DFT results

Compound & Space group & Case & Method & Remark & ω$_{max}$(Γ) [cm⁻¹] & expt. \\
\hline
Ge5C3 & P-43m & +2% uniaxial strain along [001], other dimensions held & GFN1-xTB (tight binding) & without LO-TO splitting & 498 & - \\
tetragonal tin lead selenide SnPbSe$_2$ & P4/nmm & - & DFT (LDA) & without LO-TO splitting & 133 & - \\
OsPAs & Pmn21 & at 6 GPa & DFT-PBE & without LO-TO splitting & 485 & - \\
luzonite Ga3AlAs4 & P-43m & at 4 GPa & DFT-r2SCAN & without LO-TO splitting & 383 & - \\
tetragonal silver aluminum manganese oxide AgAlMn$_2$O$_6$ & P4/mmm & - & MACE-MPA-0 (machine-learned potential) & without LO-TO splitting & 678 & - \\
tetragonal barium tin titanium oxide Ba$_2$SnTiO$_6$ & P4/mmm & (001) in-plane biaxial strain of +4.5%, no out-of-plane cell relaxation & rigid-ion Morse (force field) & without LO-TO splitting & 640 & - \\
trigonal gold bismuth sulfide AuBiS$_2$ & P3m1 & - & DFT-PBE & without LO-TO splitting & 218 & - \\
trigonal copper cadmium tin oxide Cu$_2$CdSnO$_4$ & P-3m1 & - & MACE-MPA-0 (machine-learned potential) & without LO-TO splitting & 642 & - \\
tetragonal Ba$_4$HfSnNb$_2$O$_{12}$ & P4/mmm & - & MACE-MPA-0 (machine-learned potential) & without LO-TO splitting & 677 & - \\
orthorhombic intermetallic VW$_3$ & Cmmm & biaxial ε$_∥$ = +1.6%, (010) plane & DFT-PBEsol & without LO-TO splitting & 259 & - \\
orthorhombic zirconium molybdenum silicide ZrMoSi$_2$ & Pmm2 & - & DFT-PBEsol & without LO-TO splitting & 404 & - \\
rocksalt scandium nitride & Fm-3m & - & DFT-r2SCAN & without LO-TO splitting & 307 & ScN (Fm-3m): highest zone-centre phonon 340.7 cm⁻¹ (film, spectroscopic ellipsometry) \\
rhombohedral potassium gadolinium oxide KGdO$_2$ & R-3m & - & PET-OMat-S (machine-learned potential) & without LO-TO splitting & 445 & - \\
ordered W$_{0.5}$Mo$_{0.5}$Te$_2$ & - & atomically thin sheet, in-plane strain: +1.6%, biaxial & DFT (LDA) & without LO-TO splitting & 289 & - \\
tetragonal GaBSb$_2$ & P-4m2 & - & optB88-vdW & without LO-TO splitting & 499 & - \\
trigonal ordered SnSSe$_{0.5}$Te$_{0.5}$ & P3m1 & - & r2SCAN+rVV10 & without LO-TO splitting & 310 & - \\